DFT results

Q: What does DFT-PBEsol give for Mo1 O9 W2 (space group Cmmm) (biaxial ε∥ = -2%, (001) plane) (remark: doubtful: the gap is so narrow that the bands may be inverted)?
A: The electron effective mass is 0.22 electron masses.

Task: estimate the DFT-PBE result for BaPbZr2O6 (space group Cmcm).
Answer: volume 15 Å³ per atom

Q: What does r2SCAN+D3(BJ) give for Al8Te2Se3S3 (space group Cm)?
A: The hole mass (harmonic mean over directions) is 0.695 m_e.

In the lab, Cu (Fm-3m) shows a volume of 11.81 Å³/atom (diffraction).
Task: estimate the PET-OMat-S (machine-learned potential) result for Cu (space group Fm-3m).
Answer: volume 12 Å³ per atom

Q: What does DFT-PBEsol give for Mo1 N2 Nb1 (space group P-3m1) (biaxial ε∥ = -3%, (0001) plane)?
A: The lattice constant a is 2.841 Å, the lattice constant c is 11.16 Å, the density is 9.231 g/cm³, the mean distance to the nearest neighbour is 2.136 Å, the shortest distance from Mo to its first shell of neighbours is 2.111 Å and the longest distance from Mo to its first shell of neighbours is 2.156 Å.

Task: estimate the DFT-r2SCAN result for ordered Ta0.5Nb0.5N (space group P321) (+1.5% uniaxial deformation along [1-100]).
Answer: computed band gap 0.0 eV

Q: What does DFT-PBEsol give for Ge1 O8 Pb1 Si1 Sn1 (space group P2)?
A: The lattice constant a is 4.495 Å, the lattice constant b is 5.595 Å, the lattice constant c is 5.024 Å, the density is 7.292 g/cm³, the mean distance to the nearest neighbour is 1.888 Å and the β of the conventional cell is 91.56 °.

Q: What does rVV10 give for Ge1 O4 Zn3 (space group R3m)?
A: The density is 5.356 g/cm³, the mean distance to the nearest neighbour is 2.013 Å, the lattice constant a is 3.399 Å, the lattice constant c is 30.94 Å and the mean distance from the Zn site to its 4 nearest neighbours is 2.081 Å.

Q: What does SevenNet-0 (machine-learned potential) give for I1 Mg2 Sb1 (space group P-6m2) (at 0.5 gigapascals)?
A: The volume is 28 Å³ per atom.

In experiments on unstrained WO3 (P21/c), the electron mass is 0.9 m_e (298 K, approximate value).
Q: What does DFT-PBE give for WO3 (space group Pbca) (+1% uniaxial strain along [001])?
A: The electron effective mass is 0.39 electron masses.

Task: estimate the DFT-PBEsol result for C1 N1 Ta1 W1 (space group R3m).
Answer: formation energy -0.4 eV per atom

Task: estimate the vdW-DF-C09 result for ordered Hf0.5Zr0.5N (space group P4/nmm).
Answer: density of states within about 0.2 eV of the Fermi level 0.296 states/eV per atom

Q: What does DFT (LDA) give for ordered AlAs0.5Sb0.5 (space group R3m)?
A: The electron effective mass is 0.11 electron masses.

Q: What does AM05 give for Ni3Ag3In2 (space group Pm)?
A: The density of states within about 0.2 eV of the Fermi level is 0.526 states/eV per atom.

Q: What does SevenNet-l3i5 (machine-learned potential) give for ordered AlP0.25As0.75 (space group Pmm2) (biaxial ε∥ = -1.6%, (001) plane)?
A: The volume is 22 Å³ per atom.

Q: What does DFT-PBE give for Ag1 Lu1 V1 (space group Fmm2) (remark: doubtful: it includes the strain energy of another functional's geometry)?
A: The formation energy is 0.2 eV per atom.

Q: What does DFT-PBE give for Cu1 O6 Zn5 (space group P31m)?
A: The magnetic moment is 0.1 μB per atom.

Q: What does PBE+D3(BJ) give for Ba1 Li4 N2 (space group I4_1/amd) (biaxial ε∥ = +1%, (110) plane)?
A: The computed smallest direct gap is 1.089 eV.

Task: estimate the PET-OMAD-S (machine-learned potential) result for ordered In0.5Ga0.5Sb (space group P3m1).
Answer: volume 32 Å³ per atom

Q: What does GFN1-xTB (tight binding) give for NbW2MoS8 (space group P3m1) (remark: doubtful: it relaxed to a cell whose proportions differ from the given one's by over 8%)?
A: The density of states within about 0.4 eV of the Fermi level is 0.260 states/eV per atom.

Task: estimate the optB88-vdW result for rhombohedral LaAlO3 (space group R-3c) (biaxial ε∥ = -0.8%, (0001) plane) (remark: doubtful).
Answer: hole mass (harmonic mean over directions) 1.624 m_e

Q: What does GLLB-SC give for SnGeSe2 (space group R3m)?
A: The computed smallest direct gap is 0.557 eV.

Task: estimate the DFT-PBEsol result for ordered In0.375Al0.625N (space group P3m1) (+1.5% uniaxial deformation along [0001]).
Answer: volume 12 Å³ per atom

Task: estimate the DFT-PBEsol result for L12 TiZn3 (space group Pm-3m).
Answer: elastic constant C44 85.49 GPa, Poisson's ratio (Hill average) 0.315, longitudinal speed of sound in a polycrystal 5.044 km/s, transverse speed of sound in a polycrystal 2.622 km/s and elastic Debye temperature 359.6 K

Task: estimate the DFT-r2SCAN result for B1 In2 Sb3 (space group Imm2).
Answer: lattice constant a 4.263 Å, lattice constant b 12.94 Å, lattice constant c 6.242 Å, density 5.844 g/cm³, mean distance to the nearest neighbour 2.486 Å and shortest distance from B to its first shell of neighbours 2.288 Å

Task: estimate the rev-vdW-DF2 result for ordered MoSe0.25Te1.75 (space group Pm) (biaxial ε∥ = -0.8%, (001) plane).
Answer: longest distance from Se to its first shell of neighbours 2.562 Å and strain normal to the (001) plane 0.395 %

Q: What does DFT-PBEsol give for Cd1 F3 H1 Mg1 (space group Cmcm)?
A: The density is 4.325 g/cm³, the mean distance to the nearest neighbour is 1.903 Å, the lattice constant a is 6.927 Å, the lattice constant b is 6.484 Å, the lattice constant c is 6.657 Å and the mean distance from the Cd site to its first shell of neighbours is 1.780 Å.

Task: estimate the DFT-PBE result for ordered Si2.25Ge0.75N4 (space group P1) (remark: without LO-TO splitting).
Answer: highest zone-center phonon 993 cm⁻¹

In the lab, unstrained Al2O3 (θ, C2/m) shows a band gap of 7.4 eV.
Task: estimate the HSE06@PBE result for θ-Al2O3 (space group C2/m) (-3% biaxial strain in the (001) plane, other dimensions held).
Answer: computed band gap 7.0 eV

Task: estimate the DFT-PBEsol result for ordered NaCl0.8Br0.2 (space group R-3m).
Answer: volume 23 Å³ per atom

Task: estimate the revTPSS result for Au3 Ga3 Sb2 (space group Pmm2).
Answer: density of states within about 0.2 eV of the Fermi level 0.389 states/eV per atom

Q: What does DFT-PBE give for Fe1 Mn1 Pt6 (space group P4/mmm) ((100) biaxial strain, ε∥ = +1.6%, ε⊥ = 0)?
A: The density of states within about 0.2 eV of the Fermi level is 0.815 states/eV per atom, the spin polarisation near the Fermi level is 3.46 % and the largest spin moment on one atom is 3.854 μB.